Within r2SCAN meta-GGA, monoclinic MgZnSe2 (Cm, No. 8) (-1.6% biaxial strain in the (100) plane) is found to have a directionally averaged hole effective mass (harmonic mean) of 0.462 m0, an energy relative to the unstrained structure of 3.664 meV atom⁻¹ and a ⟨σ∥⟩ (tension positive) of -1.462 GPa.

Within GGA-PBEsol, monoclinic Ta3Si3C5 (Cm, No. 8) is found to have a mean distance d_avg of the 9 nearest atoms from the Ta site of 2.465 Å.

Within revPBE, hexagonal TaW4CN4 (P-6m2, No. 187) (+3% biaxial strain in the (0001) plane) (remark: doubtful: the k-mesh, or the interpolation on it, may be too coarse) is found to have a D(E) averaged from about 0.2 eV below to about 0.2 eV above EF of 0.419 states/eV per atom.

cubic GaSc3N4 (P-43m, No. 215) was studied in GW (G0W0@PBE), where its calculated VBM–CBM gap equals 3.01 eV.

Within DFT-LDA, GeBi2Sb2Te7 (P-3m1) (remark: doubtful: it includes the strain energy of another functional's geometry) is found to have a ΔHf of -0.13 eV per atom.

orthorhombic Cu2Al3 (Immm, No. 71) (+1.6% uniaxial strain along [100], other dimensions held) was studied in GGA-PBEsol, where its calculated VBM–CBM gap equals 0.00 eV.

Within PBE0, trigonal HfSnS4 (P-3m1, No. 164) (+2.4% biaxial strain in the (0001) plane) is found to have a calculated VBM–CBM gap of 2.38 eV.

Within PET-OMat-S (machine-learned potential), Zn2Cd2SSeTe2 (Pmm2) is found to have a ΔHf of -0.54 eV per atom.

trigonal HfTi4Se10 (P-3m1, No. 164) (+2.4% biaxial strain in the (0001) plane, other dimensions held) was studied in optB88-vdW, where its D(E) averaged from about 0.4 eV below to about 0.4 eV above EF equals 0.279 states/eV per atom, its energy relative to the unstrained structure equals 11.26 meV atom⁻¹ and its ⟨σ∥⟩ (tension positive) equals 3.077 GPa.

zinc-blende GaP (F-43m) was studied in RPBE, where its bulk modulus K equals 71 GPa. In the lab, it shows a bulk modulus of 88.7 GPa (zincblende).

O3-sodium titanium disulfide was studied in optB88-vdW, where its D(E) averaged from about 0.2 eV below to about 0.2 eV above EF equals 0.523 states/eV per atom, its average band velocity magnitude at EF equals 2.558 10⁵ m/s, its spin polarization P close to the Fermi level equals 32.50 % and its maximum local spin moment equals 0.672 μ_B.

Within PBE+D3, hexagonal AgLi2CuS2 (P-6m2, No. 187) (at 8 GPa) is found to have a calculated minimum direct band gap of 0.179 eV.

monoclinic MnFe4Co3 (Pm, No. 6) (-1.5% uniaxial strain along [001]) was studied in GGA-PBEsol, where its total magnetic moment per atom equals 2.14 μB per atom.

trigonal In2GaAs3 (P3m1, No. 156) was studied in GGA-PBE (remark: doubtful: it includes the strain energy of another functional's geometry), where its ΔHf equals -0.24 eV per atom.

hexagonal ScNbSe4 (P-6m2, No. 187) (+1.2% biaxial strain in the (0001) plane) was studied in PBE+D3(BJ), where its (0001) out-of-plane strain equals -0.886 %.

gamma-germanium(II) telluride was studied in rev-vdW-DF2, where its calculated VBM–CBM gap equals 0.44 eV. As measured, GeTe (R3m) has an optical gap of 0.8 eV (crystalline, approximate absorption edge, probably Burstein-shifted above the true gap).

orthorhombic HfWO5 (Pmm2, No. 25) (at 8 GPa) was studied in GGA-PBEsol, where its calculated minimum direct band gap equals 0.172 eV.

L11 PdPt (R-3m, No. 166) was studied in DFT-LDA, where its cell parameter a equals 2.734 Å, its lattice parameter c equals 13.43 Å, its D_calc equals 17.28 g/cc and its average nearest-neighbour interatomic distance equals 2.734 Å.

A 2D slab of FeGaO2Br2 was studied in GGA-PBEsol, where its total magnetic moment per atom equals 0.00 μB per atom.

Within HSE06 hybrid DFT, tetragonal SrTiO3 (strontium titanium trioxide) (P4mm, No. 99) is found to have a calculated VBM–CBM gap of 3.36 eV. Measurements on SrTiO3 (perovskite, Pm-3m) find a band gap of 3.25 eV (ellipsometry).

Ruddlesden-Popper distrontium stannate (I4/mmm, No. 139) (+0.5% biaxial strain in the (001) plane) was studied in GGA-PBEsol, where its volume per atom equals 14.9 Å³ per atom.

A 2D slab of GeS (germanium(II) sulfide) was studied in MS2, where its CBM depth below vacuum equals 3.40 eV.

Within GGA-PBEsol, orthorhombic Ti5NiBSi2 (Amm2, No. 38) (+2% biaxial strain in the (001) plane) is found to have a cell parameter a of 3.392 Å, a b of 11.49 Å, a lattice parameter c of 6.372 Å, a D_calc of 4.881 g/cc, an average nearest-neighbour interatomic distance of 2.399 Å and a shortest bond length from B to its first coordination sphere of 2.130 Å.

Within r2SCAN meta-GGA, trigonal CaMn2PAs (P3m1, No. 156) (at 4 GPa) is found to have a D(E) averaged from about 0.2 eV below to about 0.2 eV above EF of 0.188 states/eV per atom and a maximum local spin moment of 3.783 μ_B.

Within GGA-PBE, Heusler TaRu2Al (Fm-3m, No. 225) is found to have a longitudinal acoustic velocity (polycrystalline average) of 6.024 km s⁻¹, a transverse sound velocity vt of the polycrystalline aggregate of 3.394 km s⁻¹ and a ΘD (elastic) of 458.0 K.

Within GGA-PBEsol, monoclinic Cu3TaAs2I2 (Cm, No. 8) is found to have a volume per atom of 23.8 Å³ per atom.

PbGeCSi (R3m) was studied in revPBE, where its wavenumber of the lowest-lying optical phonon at the Brillouin zone centre (negative if imaginary) equals 36.77 cm^-1.

Sc3InN4 (C2/m) (-0.8% biaxial strain in the (100) plane) was studied in GGA-PBE, where its volume per atom equals 11.8 Å³ per atom.

Within GGA-PBEsol, monoclinic PtPdNi2Si4 (Pm, No. 6) (+1.2% biaxial strain in the (100) plane) is found to have a volume per atom of 13.5 Å³ per atom.

tetragonal KAuMnS2 (I-4m2, No. 119) was studied in GGA-PBEsol (remark: not the ground state), where its wavenumber of the lowest-lying optical phonon at the Brillouin zone centre (negative if imaginary) equals 19.52 cm^-1.

Within PET-MAD-S 1.6+D3(BJ) (machine-learned potential), monoclinic Li6NbAsO8 (P2, No. 3) is found to have a volume per atom of 8.6 Å³ per atom.

Within GGA-PBE, trigonal SnZn2S3 (P3m1, No. 156) is found to have a directionally averaged hole effective mass (harmonic mean) of 0.531 m0.